Simulation summary

Crystal; Space group; Case; Functional; Remark; Result; experiment
YIn2GaN4; Pm; -; GGA-PBEsol; -; bulk modulus 137 GPa; -
hexagonal gallium(III) phosphide; -; 2 GPa; evGW0@PBEsol; -; computed smallest direct gap 2.341 eV; GaP (P63mc): band gap 2.19 eV (nanostructure, film, 10 K, photoluminescence excitation)
Al₄As₂BSb₃; R3m, #160; -; SevenNet-0 (machine-learned potential); -; energy of formation -0.01 eV per atom; -
AlAsBi₄Ga₄; R3m, #160; -; GGA-PBEsol; -; bulk modulus 45 GPa; -
Au₆GaNb; P4/mmm, #123; -; GGA-PBEsol; -; energy of formation 0.02 eV per atom; -
BaCuNi; P-6m2, #187; -; r²SCAN; -; "resistivity times mean free path, ρλ (in the basal plane) 13.61 10⁻¹⁶ Ω m²; resistivity times mean free path, ρλ (along c) 42.05 10⁻¹⁶ Ω m²"; -
Co3SiAl2; P4/mmm; -; HSE; -; "density of states within about 0.2 eV of the Fermi level 0.236 states/eV per atom; spin polarisation near the Fermi level 18.62 %; largest spin moment on one atom 0.852 μB"; -
Ag₃F₇Si; Cm, #8; (100) biaxial strain, ε = +4.5%; GGA-PBEsol; doubtful: a label or description may not fit the structure that was computed; "energy relative to the unstrained cell 8.451 meV/atom; mean in-plane stress, positive in tension 0.894 GPa"; -
Al₂BP₃; I-4m2, #119; -; GGA-PBEsol; -; computed band gap 0.72 eV; -
LaRu; Pm-3m; -; OFR2; -; volume 21.7 Å³ per atom; -
silver tetrathiophosphate; I-42m, #121; -; SevenNet-0 (machine-learned potential); -; lowest optical phonon at the zone centre (negative if imaginary) 27.80 cm⁻¹; -
BIn₃N₂P₂; P-4m2, #115; (001) biaxial strain, ε = +1.5%; r²SCAN+SOC; -; volume 17.0 Å³ per atom; -